DFT results

In₄AuRh₅ [P4/mmm], neutral Rh on the Au site (RhAu), simulation box of 40 atoms; N12; density of states within about 0.4 eV of the Fermi level: 0.648 states/eV per atom
diamond cubic elemental tin, substitutional Ir dopant (IrSn), 1/32 substitution; OFR2 (remark: doubtful: it includes the strain energy of another functional's geometry); substitution energy: 1.35 eV
U2RuC2 [I4/mmm]; LDA; density of states within about 0.2 eV of the Fermi level: 1.570 states/eV per atom; largest spin moment on one atom: 0.000 μB
Ga₃Ni₂Ca₂ [C2/m], (100)-oriented surface, slab thickness = 4.5 Å; SG4; work function: 2.51 eV
BaCa [P4/nmm], (110) surface, 9.9 Å film; LDA; work function: 1.09 eV
K2NaBi [P63/mmc], neutral K vacancy, 32-atom cell; r²SCAN; mean outward shift of the defect site's first shell of neighbours: -0.151 Å; largest shift of a host atom: 0.521 Å
Sn₂HfS₂Se₄ [C2/m], isolated sheet, 2 ML; LDA; electron affinity: 5.82 eV
La₂Sb [I4/mmm]; PET-MAD-S 1.6 (machine-learned potential); formation energy: -1.06 eV/atom [experiment: formation enthalpy = -293.8 kJ/mol (300 K, direct-reaction isoperibol calorimetry)]
In2Al [C2/c], (001) surface, 6.7 Å film; HISS (remark: doubtful: it includes the strain energy of another functional's geometry); surface energy: 0.53 J/m2
NiHfGe₂ [P4/nmm], neutral Ge self-interstitial (Geᵢ), simulation box of 32 atoms; HISS; density of states within about 0.4 eV of the Fermi level: 0.398 states/eV per atom
V3Rh7 [C2/m]; vdW-DF3-opt2; density of states within about 0.2 eV of the Fermi level: 0.853 states/eV per atom
Ag₂TeS [Cmc2₁]; HSE06 (remark: doubtful: it includes the strain energy of another functional's geometry); formation energy: -0.05 eV/atom
Nb2S [C2/m], (100) surface, 6.8 Å film; r²SCAN+SOC (remark: doubtful: it includes the strain energy of another functional's geometry); surface energy: 1.10 J/m2
Ca2ZrO4 [Pbam], (100) surface, 14.2 Å film; PBEsol; electron affinity: 3.02 eV
WVNbTaTe₈ [Cm]; PET-OMat-S (machine-learned potential) (remark: doubtful: it includes the strain energy of another functional's geometry); formation energy: -0.30 eV/atom
Ta2WVS8 [Pmm2], neutral F interstitial, 24-atom cell; HSE06+D3(BJ); density of states within about 0.4 eV of the Fermi level: 0.153 states/eV per atom; spin polarisation near the Fermi level: -23.10 %; net spin moment of the cell: 1.008 μB; largest spin moment on one atom: 1.034 μB
Al₂In₆P₅As₃ [P1], neutral In-site vacancy (VIn) (site 2 of 6), simulation box of 32 atoms; r²SCAN; mean outward shift of the defect site's first shell of neighbours: -0.168 Å; largest shift of a host atom: 0.313 Å
ZrNi4Cu [F-43m]; HISS; density of states within about 0.4 eV of the Fermi level: 0.369 states/eV per atom
face-centered cubic platinum, (111)-oriented surface, slab thickness = 9.0 Å; r²SCAN+SOC; density of states within about 0.2 eV of the Fermi level: 1.624 states/eV per atom
AlCoGe [P4/nmm]; LDA; density of states within about 0.4 eV of the Fermi level: 0.626 states/eV per atom
SnCd₄Se₅ [C2/m], Zn replacing Cd (ZnCd) (site 1 of 2), 1/12 substitution; HISS; density of states within about 0.4 eV of the Fermi level: 0.065 states/eV per atom
SrPdNiGa5 [Imm2], (100) surface, 10.0 Å film; r²SCAN; surface energy: 1.05 J/m2
AlZnY₂ [Fm-3m], neutral Al-site vacancy (VAl), simulation box of 32 atoms; HSE06; density of states within about 0.4 eV of the Fermi level: 0.598 states/eV per atom
BiTi₃ [C2], neutral Bi-site vacancy (VBi), simulation box of 32 atoms; r²SCAN; density of states within about 0.4 eV of the Fermi level: 1.028 states/eV per atom